Simulation summary

TlInV2O6 (space group R3, #146) was studied in PET-OMat-S (machine-learned potential), where its atomic volume equals 25.4 Å3/atom.
Within DFT (PBE), perovskite KNiF3 ((001)-plane biaxial strain: +3%) is found to have an atomic volume of 14.0 Å3/atom.
Within DFT (LDA), wurtzite AlSb ((0001)-plane biaxial strain: +1.5%) is found to have an atomic volume of 29.4 Å3/atom. Experiment gives unstrained AlSb (F-43m) a volume of 28.86 Å³/atom (diffraction).
ordered SnS0.5Te0.5 (space group R-3m, #166) was studied in PET-OMAD-S (machine-learned potential), where its atomic volume equals 27.1 Å3/atom.
Within LAK, MnCo (space group P4/mmm, #123) (remark: doubtful) is found to have an atomic volume of 13.6 Å3/atom.
Within GFN1-xTB (tight binding), ordered W0.25Mo0.75S2 (space group Imm2, #44) ((010)-plane biaxial strain: +0.8%) (remark: doubtful: it relaxed to a cell whose proportions differ from the given one's by over 8%) is found to have an atomic volume of 17.8 Å3/atom.
Within DFT (PBEsol), GeS2 (space group P6222, #180) is found to have an atomic volume of 28.7 Å3/atom. Experiment gives GeS2 (I-42d) a volume of 22.88 Å³/atom (diffraction).
Hf5NbCN5 (space group P3m1, #156) was studied in PET-OMat-S (machine-learned potential), where its atomic volume equals 11.7 Å3/atom.